First-principles data

Calculations on LiHTaNbO$_{6}$ (space group R3) with MACE-MPA-0 (machine-learned potential) yield an average volume per atom of 11.1 Å³/atom.
Calculations on IrPtS2Te2 (space group Cm) (+1.5% biaxial strain in the (001) plane) with PBE+D3(BJ) yield a near-Fermi-level density of states (DOS, window half-width ≈ 0.2 eV) of 0.295 states/eV per atom, an energy relative to the unstrained structure of 3.297 meV/atom and an avg. in-plane stress (+ = tension) of 1.734 GPa.
Calculations on ordered PbS$_{0.2}$Te$_{0.8}$ (space group C2/m) with MACE-MPA-0 (machine-learned potential) yield an average volume per atom of 33.7 Å³/atom.
Calculations on InGa3Al2N6 (space group P-4m2) with revPBE+D3 (remark: doubtful: it includes the strain energy of another functional's geometry) yield a ΔE$_{f}$ of -0.60 eV/atom.
Calculations on Cd4Mn2Se3Te3 (space group Pm) (-2.4% biaxial strain in the (001) plane) with PBE (remark: doubtful: the gap is so narrow that the bands may be crossed or inverted) yield a computed band gap of 0.07 eV.
Calculations on rhombohedral LN (space group R3c) (-2% [1$\bar{1}$00] uniaxial strain) with PBEsol yield a directionally averaged hole effective mass (harmonic mean) of 1.817 m_e, an energy relative to the unstrained structure of 2.306 meV/atom and a uniaxial stress (tension positive) of -3.536 GPa.
With r²SCAN+rVV10, we obtain for Al$_{4}$Ni$_{2}$PtCo (space group I4/mmm) (remark: doubtful: it includes the strain energy of another functional's geometry) a ΔE$_{f}$ of -0.72 eV/atom.
Measurements on Cs2AgBiCl6 (Fm-3m) at ambient pressure find a volume of 31.43 Å³/atom (293 K, diffraction). Calculations on Cs$_{2}$AgBiCl$_{6}$ (cesium silver bismuth chloride) (space group P4/mmm) (at 6 GPa) with PET-OMat-S (machine-learned potential) yield an average volume per atom of 28.3 Å³/atom.
Measurements on CaCO3 (R-3c) find a volume of 12.22 Å³/atom (diffraction). Calculations on calcite calcium carbonate (space group R$\bar{3}$c) with optB88-vdW yield an average volume per atom of 12.4 Å³/atom.
Calculations on ordered AlTe$_{0.25}$Se$_{0.25}$S$_{0.5}$ (space group P3m1) ((0001) biaxial strain, ε = +1.5%) with LDA yield an energy relative to the unstrained structure of 3.524 meV/atom and an avg. in-plane stress (+ = tension) of 1.664 GPa.
With PBEsol, we obtain for ordered SnTe$_{0.5}$S$_{0.5}$ (space group P4/mmm) an average volume per atom of 27.7 Å³/atom.
With r2SCAN, we obtain for AlGaHfMoO8 (space group Cm) a computed lowest direct band-gap energy E$_{dir}$ of 2.167 eV.
With PBE+D3(BJ), we obtain for BiCuSCl$_{2}$ (space group Cmcm) (+1% [100] uniaxial strain) an energy relative to the unstrained structure of 0.206 meV/atom and a uniaxial stress (tension positive) of 0.382 GPa.
With r²SCANh, we obtain for HfSi$_{2}$GeO$_{8}$ (space group P$\bar{1}$) (at 12 GPa) a computed lowest direct band-gap energy E$_{dir}$ of 4.705 eV.
Calculations on Mn$_{3}$SnNa$_{2}$O$_{8}$ (space group Cmc2$_{1}$) with PBE+U yield an average volume per atom of 12.0 Å³/atom.
With PBEsol, we obtain for LaPdCu4 (space group R3m) a ΔE$_{f}$ of -0.24 eV/atom.
With HSE06, we obtain for TiZr2O6 (space group Immm) a computed band gap of 3.27 eV.
With PET-MAD-S 1.6 (machine-learned potential), we obtain for La2OSe2 (space group P21/c) (-1.6% biaxial strain in the (001) plane) an average volume per atom of 24.2 Å³/atom.
With PBE, we obtain for TiSiO$_{4}$ (titanium orthosilicate) (space group P6$_{3}$) (constrained to the GeSiO$_{4}$ lattice) a computed lowest direct band-gap energy E$_{dir}$ of 4.445 eV.
As measured, unstrained Fe2O3 (γ, Fd-3m) has a saturation moment per atom of 0.48 μB (per Fe8/3O4 formula unit). Calculations on Fe$_{2}$O$_{3}$ (iron sesquioxide) (space group R$\bar{3}$c) (-4.5% (0001) biaxial strain, out-of-plane dimension fixed) with WC yield a magnetization M of 0.40 Bohr magnetons per atom.
Calculations on ilmenite-type manganese metastannate (+1.5% axial strain along [1$\bar{1}$00] at fixed cross-section) with LDA yield a maximum site-projected spin moment of 4.731 μ_B.
Calculations on ordered ZnS$_{0.625}$Se$_{0.375}$ (space group P3m1) ((0001) biaxial strain, ε = +1%) with r2SCAN yield a directionally averaged hole effective mass (harmonic mean) of 0.460 m_e, an energy relative to the unstrained structure of 1.781 meV/atom and an avg. in-plane stress (+ = tension) of 1.432 GPa.
Experiment gives unstrained ThC (Fm-3m) a Debye temperature of 262 K (calorimetric, heat capacity). With MACE-MPA-0 (machine-learned potential), we obtain for ThC (thorium monocarbide) (space group Fm$\bar{3}$m) (constrained to the ThN lattice) an aggregate compressional wave velocity V$_{P}$ of 4.889 km s⁻¹, a speed of sound (shear waves, polycrystal) of 2.340 km s⁻¹ and a Debye temperature from elastic constants of 302.1 K.
With PET-OMAD-S (machine-learned potential), we obtain for Sn$_{2}$Cu$_{5}$Ag (space group Pm) a B$_{0}$ of 109 GPa.
As measured, unstrained GeO2 (P42/mnm) has a volume of 9.26 Å³/atom (diffraction). With r2SCAN, we obtain for rutile germanium oxide ((001) biaxial strain, ε = -0.5%) an average volume per atom of 9.3 Å³/atom.
As measured, Si (Fd-3m) at ambient pressure has a highest zone-centre phonon of 520 cm⁻¹ (Raman scattering). Calculations on Si (silicon) (space group Ia$\bar{3}$) (at 3 GPa) with PBE (remark: without LO-TO splitting) yield a top zone-centre optical mode of 468 1/cm.
Calculations on epsilon-gallium(II) telluride (space group P$\bar{6}$m2) with r2SCAN (remark: doubtful: it includes the strain energy of another functional's geometry) yield a total-energy difference E − E_P63/mmc of 0.55 meV/atom.
Experiment gives unstrained AgTcO4 (I41/a) a volume of 13.84 Å³/atom (100 K, diffraction). With PBE, we obtain for scheelite-type AgTcO4 (space group I41/a) (+3% uniaxial strain along [001]) an average volume per atom of 14.6 Å³/atom.
With r2SCAN, we obtain for WTi (space group P2$_{1}$/m) ((001) biaxial strain, ε = +1%) a near-Fermi-level density of states (DOS, window half-width ≈ 0.2 eV) of 1.079 states/eV per atom, a mean magnitude of the group velocity on the Fermi surface of 3.473 10⁵ m/s, an energy relative to the unstrained structure of 2.389 meV/atom and an avg. in-plane stress (+ = tension) of 2.479 GPa.
Calculations on CrTaN$_{2}$ (space group P3m1) with MACE-MPA-0 (machine-learned potential) (remark: without LO-TO splitting) yield a top zone-centre optical mode of 561 1/cm.
With LDA, we obtain for SnCd$_{2}$ZnO$_{5}$ (space group P3m1) (remark: doubtful) a near-Fermi-level density of states (DOS, window half-width ≈ 0.2 eV) of 0.209 states/eV per atom.
Calculations on Mn3GaN (space group Pm-3m) with RPBE yield a magnetization M of 0.66 Bohr magnetons per atom.